Computed values

When unstrained HgO (Pnma) is measured, the band gap is 2.2 eV. LMBJ predicts that montroydite (HgO) (Pnma) (-2.4% biaxial strain in the (010) plane, other dimensions held) has a theoretical E_gap of 2.3 eV.
DFT (PBEsol) predicts that CuCN₂ (R3̄m) (-1.5% strain applied along the [0001] axis) has a DOS within ~0.2 eV of EF of 0.479 states/eV per atom, an average vF of 3.958 10⁵ m/s, a strain energy per atom of 2.055 meV atom⁻¹ and a stress along the uniaxial loading direction (positive for tension) of -4.425 GPa.
DFT (LDA) predicts that TiV₂NbO₈ (P2/m) (pressurized to 5 GPa) has a DOS within ~0.4 eV of EF of 0.530 states/eV per atom, a spin polarization near the Fermi level of 64.61 % and a maximum local spin moment of 1.048 μ_B.
DFT (PBEsol) predicts that TiPdNi₄ (F4̄3m) (-2.4% strain applied along the [001] axis) has a DOS within ~0.2 eV of EF of 1.053 states/eV per atom, a strain energy per atom of 5.518 meV atom⁻¹ and a stress along the uniaxial loading direction (positive for tension) of -6.199 GPa.
HSE06+D3 gives ZrSn3Se8 (P-3m1) (+1.12% shear strain between [11-20] and [0001]) a theoretical E_gap of 0.9 eV.
PBEsol+DMFT gives ScFe₂AlO₆ (P4/mmm) a largest paramagnetic-state d-shell local moment at long times of 3.774 μ_B and a largest equal-time local magnetic moment of any d shell of 3.939 μ_B.
rigid-ion Morse (force field) predicts that anatase-type ZrO₂ has a relative energy vs. the Pca21 polymorph of 48.39 meV atom⁻¹.
r²SCAN+D3(BJ) predicts that C₅H₅BrClN (Pca2₁) (pressurized to 0.5 GPa) has an electron effective mass m* of 3.11 m0.
vdW-DF-cx gives HgAg₄As₂ (R3̄m) a DOS within ~0.2 eV of EF of 0.325 states/eV per atom.
TM gives Nb2RuIrO8 (Imm2) (+0.5% biaxial strain in the (001) plane) a magnetic moment per atom of 0.1 μB/atom.
In experiments on SnO2 (P42/mnm), the shear modulus is 101.7 GPa and the Young's modulus is 263 GPa (298 K). GAM gives SnO₂ (I4̄2d) a polycrystalline shear modulus in the Voigt-Reuss-Hill approximation of 7.58 GPa, a Young's modulus E in the Hill approximation of 19.85 GPa, an elastic stiffness coefficient c11 of 35.15 GPa, an elastic stiffness coefficient c12 of 3.10 GPa and an elastic stiffness coefficient c13 of 14.83 GPa.
DFT (PBEsol) gives Hf₄Co (Ibam) an E_f of -0.1 eV per atom.
In the lab, CdIn2O4 (Fd-3m) shows a volume of 13.75 Å³/atom (diffraction). DFT (r2SCAN) gives CdIn₂O₄ (R3m) an average volume per atom of 14 Å³/atom.
DFT (r2SCAN) predicts that IrNiCu₃Al₅ (Cm) (+4.5% [100]/[010] shear strain) has an average distance from each atom to its closest neighbor of 2.440 Å, a shortest bond length from Al to its first coordination sphere of 2.426 Å and a maximum distance from Al to its first-shell neighbors of 2.961 Å.
MACE-MPA-0 (machine-learned potential) gives ZnZrO3 (Pnma) a wavenumber of the lowest-lying optical phonon at the Brillouin zone centre (negative if imaginary) of -52.00 cm-1.
hybrid DFT (HSE06) gives Cu₂In₂S₃Te (C2) (pressurized to 3 GPa) a lattice parameter a of 12.68 Å, a b lattice parameter of 5.653 Å, a length of lattice vector c of 5.629 Å, a calculated density of 5.337 g/cc, an average distance from each atom to its closest neighbor of 2.378 Å and a shortest bond length from In to its first coordination sphere of 2.462 Å.
When CO2 (alpha-CO2 (cubic), Pa-3) is measured, the highest zone-centre phonon is 2344 cm⁻¹ (film, 65 K, infrared transmission spectroscopy). CHGNet 0.3.0+D3(BJ) (machine-learned potential) predicts that CO₂ (P4₂/mnm) (remark: without LO-TO splitting) has a highest Γ-point phonon frequency of 2272 cm-1.
PET-MAD-S 1.6 (machine-learned potential) gives Mg₃Y₃RhAgZn (P6̄) an E_f of -0.4 eV per atom.
DFT (LDA) predicts that MnReB8 (P2/m) (on the lattice of MnFeB8) has a DOS within ~0.2 eV of EF of 0.211 states/eV per atom, a spin polarization near the Fermi level of -25.64 % and a maximum local spin moment of 0.441 μ_B.
DFT (PBEsol) gives Pd₂Si₃ (P4̄c2) a DOS within ~0.4 eV of EF of 0.394 states/eV per atom.
PET-MAD-S 1.6 (machine-learned potential) gives Pd2Au3AgIn3 (P-62m) an elastic stiffness coefficient c11 of 115.6 GPa, an elastic stiffness coefficient c12 of 137.3 GPa, an elastic stiffness coefficient c13 of 80.67 GPa, an elastic stiffness coefficient c33 of 92.48 GPa and an elastic stiffness coefficient c44 of 7.11 GPa.
PET-OMat-S (machine-learned potential) predicts that Mn2Ir3Ge (P63/mmc) (remark: not the ground state) has an elastic stiffness coefficient c44 of 21.30 GPa, a VRH Poisson's ratio of 0.386, a polycrystalline longitudinal sound velocity of 4.396 km s⁻¹, a transverse acoustic velocity vT in polycrystalline form of 1.893 km s⁻¹ and a Debye temperature derived from elastic moduli of 254.8 K.
WC gives Mn₂Al (I4/mmm) (under biaxial strain of -1% in the (110) plane) a DOS within ~0.2 eV of EF of 0.929 states/eV per atom and an average vF of 2.183 10⁵ m/s.
hybrid DFT (HSE06) gives B2 TaRu (Pm3̄m) a theoretical E_gap of 0.0 eV.
WC predicts that RbCaVI2Cl4 (C2) (spins ferromagnetic) has a maximum local spin moment of 2.000 μ_B.
DFT (PBEsol) predicts that MnNi₁₀ (C2/m) (+2.4% strain applied along the [010] axis) has a magnetic moment per atom of 0.8 μB/atom.
hybrid DFT (HSE06) gives Ti₃Sn (Pm3̄m) an average volume per atom of 18 Å³/atom.
DFT (PBEsol) gives Ca₂LiPt₄Ge₃ (P4̄m2) a DOS within ~0.2 eV of EF of 0.539 states/eV per atom, an elastic stiffness coefficient c11 of 128.6 GPa, an elastic stiffness coefficient c12 of 79.54 GPa, an elastic stiffness coefficient c13 of 106.7 GPa, an elastic stiffness coefficient c33 of 164.9 GPa and an elastic stiffness coefficient c44 of 39.98 GPa.
In experiments on YTl3 (Pm-3m), the volume is 25.71 Å³/atom (diffraction). PBEsol+U gives AuCu3-type YTl₃ an average volume per atom of 26 Å³/atom.
DFT (PBEsol) gives NdMgPO (R3̄m) an average volume per atom of 18 Å³/atom.
BEEF-vdW predicts that Sr₂CaLaNi₈ (R3m) (pressurized to 4 GPa) has a DOS within ~0.4 eV of EF of 0.712 states/eV per atom.
SevenNet-0 (machine-learned potential) gives MnPd₂ (C2/m) (remark: without LO-TO splitting) a highest Γ-point phonon frequency of 184 cm-1.